DFT results

crystal, space group, system, functional, remark, result, expt.
rhombohedral Rh7Cr12AlO48, R3, "gap: HSE06, wavelength: 589, thickness: 30", "an independent-particle absorption spectrum (r²SCAN+U, shifted to HSE06's gap)", -, calculated energy of the absorption threshold above the fundamental gap 0.04 eV; RI at 589 nm 3.11; birefringence (λ = 589 nm) 0.009, -
trigonal Mg7ScN2, P-3m1, spin-orbit: if heavy, "phonons alone in r²SCAN, at 300 K", -, "resistivity due to phonon scattering at room temperature, calculated with the r2SCAN functional and any correction for spin-orbit interaction 13.17 uOhm cm; r2SCAN electron mean free path at room temperature, including any spin-orbit correction 17.0 nm", -
V3Mo7Se18, R-3m, -, r²SCAN, the magnetic order is undecided, net magnetization 0.11 μ_B/atom, -
monoclinic Cs3SbF6, P21, -, r²SCAN, -, formation energy per atom -2.81 eV atom⁻¹, -
rhombohedral Al2Zn2Y3Ge4As, R3m, gap: HSE06, "r²SCAN, with independent particles", -, "thickness needed to block 193 nm light to OD 3 47 nm; real part of the film's complex refractive index at 193 nm 1.04; k (film, λ = 193 nm) 2.38", -
cubic Ni4MnMgGe2, Fd-3m, -, "a learned potential, quasi-harmonic to first order, on a structure that the potential relaxed and DFT didn't", -, "direction-averaged linear CTE at room temperature (MLIP) 17.7 10⁻⁶/K; mean linear thermal expansion coefficient from 300 to 1000 K predicted by a machine-learning potential 18.5 10⁻⁶/K; Grüneisen γ (300 K, ML potential) 2.44; (∂P/∂T)_V at room temperature from a machine-learned interatomic potential 7.65 MPa/K; linear thermal expansion coefficient along the a axis at room temperature from a machine-learning potential 17.7 10⁻⁶/K; coefficient of thermal expansion in the b direction at room temperature calculated with a machine learning interatomic potential 17.7 10⁻⁶/K", -
InAs, -, -, r²SCAN+rVV10, -, "largest eigenvalue of κ_lat (r2SCAN, phonon BTE, T = 300 K) 26.81 W/m-K", -
rhombohedral Sc3O2S2, R-3m, spin-orbit: if heavy, r²SCAN, -, "electron-phonon-coupling-weighted log-average phonon energy 31.2 meV; clean-limit London penetration depth (r2SCAN, with any spin-orbit correction) 101 nm; clean-limit coherence length (r2SCAN, with any SOC correction) 9 nm; r2SCAN pairing gap variation over the Fermi surface, with spin-orbit correction if any 82 %; λep⟨(ħω)²⟩ in r²SCAN, including any correction for spin–orbit coupling 1435 meV²", -
rhombohedral AlScBr6, R3, -, r²SCAN+rVV10, -, net magnetization 0.00 μ_B/atom, -
monoclinic GeBr2, P21/m, -, HSE, -, calculated direct band gap 1.78 eV; calculated energy gap including spin-orbit interaction 1.75 eV, -
monoclinic HfScBiSrO6, Pc, -, r²SCAN, -, average volume per atom 13.6 A^3/atom, -
monoclinic NiRb3O3, P21/c, -, r²SCAN+U, -, elastic shear modulus 14 GPa; Young's modulus 37 GPa, -
hexagonal BeZr2BN, P-6m2, -, r²SCAN, -, average volume per atom 12.0 A^3/atom, -
rhombohedral Al4AgNa11F24, R3, -, r²SCAN, -, static relative permittivity 9.2, -
zircon-type TaBO4, -, -, "a learned potential, at 300 K with vibrations, on a structure that the potential relaxed and DFT didn't", -, MLIP atomic volume at room temperature with phonon contributions 8.83 A^3/atom, volume 8.82 Å³/atom (diffraction)
hexagonal ordered RbW1.5Mo1.5Te1.5Se1.5, P-6, -, G0W0 with spin-orbit coupling, -, calculated energy band gap 0.53 eV, -
CuNbW2Te6, Cmc21, "temperature: 600, bands: hse06, carriers: holes, doping: 19", r²SCAN's bands fitted to HSE06's (with spin-orbit coupling), -, input bandgap (HSE06+SOC) 0.58 eV, -
Ge2SeS, Pmc21, -, HSE, -, calculated direct band gap 1.61 eV, "Ge2SeS (alloy, Pnma): smallest direct gap 1.38 eV (polarised absorption and photoreflectance)"
trigonal AlSiP, P3m1, -, "HSE06 with spin-orbit coupling where it matters, at 300 K", -, "m*_DOS,h (HSE06) 0.91 m₀", -
monoclinic Cd9Cs8Te15, Cm, -, r²SCAN+rVV10, -, formation energy per atom -0.85 eV atom⁻¹, -
Ta9W, Cmmm, -, r²SCAN, -, formation energy per atom -0.01 eV atom⁻¹, -
monoclinic ordered TlAgHg0.5Zn1.5As2Se6, C2, -, r²SCAN, -, formation energy per atom -0.39 eV atom⁻¹, -
CsSnCl3, Pna21, -, r²SCAN+rVV10, -, net magnetization 0.00 μ_B/atom, -
orthorhombic TiZrTe, Pnma, -, vdW-DF-cx, -, net magnetization 0.00 μ_B/atom, -